{"formula": "NaCl-type CHf", "case": "+0.5% biaxial strain in the (001) plane", "xc": "PBEsol", "atomic volume [A^3/atom]": 12.3}
{"formula": "VRh3", "sg": "Pm-3m", "xc": "MACE-MPA-0 (machine-learned potential)", "atomic volume [A^3/atom]": 13.9, "lab value": "volume 13.66 Å³/atom (diffraction)"}
{"formula": "hafnium zirconium titanium oxide HfZrTi2O8", "sg": "Amm2", "xc": "r²SCAN", "atomic volume [A^3/atom]": 10.5}
{"formula": "BrReSb", "sg": "P-6m2", "xc": "r²SCAN", "remark": "doubtful: it includes the strain energy of another functional's geometry", "ΔE_f [eV/atom]": 0.51}
{"formula": "Pt2LiIn intermetallic", "sg": "P4/mmm", "xc": "PBEsol", "mean density of states in a window of roughly ±0.2 eV centred on E_F [states/eV per atom]": 0.305, "average electron speed at the Fermi level [10⁵ m/s]": 8.068, "G_H [GPa]": 63.86, "Hill-averaged Young's modulus [GPa]": 168.1, "single-crystal elastic constant C11 [GPa]": 214.4, "single-crystal elastic constant C12 [GPa]": 124.2}
{"formula": "Ni3Fe intermetallic", "sg": "I4/mmm", "case": "+2.4% biaxial strain in the (001) plane", "xc": "PBEsol", "mean density of states in a window of roughly ±0.2 eV centred on E_F [states/eV per atom]": 1.000, "average electron speed at the Fermi level [10⁵ m/s]": 2.408, "spin polarisation near the Fermi level [%]": -67.29, "largest on-site spin moment [μ_B]": 2.767, "strain energy E_s [meV/atom]": 9.187, "mean biaxial stress (tension positive) [GPa]": 5.546, "lab value": "unstrained Ni3Fe (Cu3Au type, Pm-3m): ordered moment 2.97 μB (for Fe, ordered, neutron diffraction)"}
{"formula": "In5P3As2", "sg": "R3m", "case": "+1.5% uniaxial strain along [0001], other dimensions held", "xc": "SevenNet-0 (machine-learned potential)", "strain energy E_s [meV/atom]": 1.595, "uniaxial stress (tension positive) [GPa]": 1.222}
{"formula": "Hf3ZrN2", "sg": "Amm2", "case": "+1.2% uniaxial strain along [001]", "xc": "LDA", "mean density of states in a window of roughly ±0.2 eV centred on E_F [states/eV per atom]": 0.447}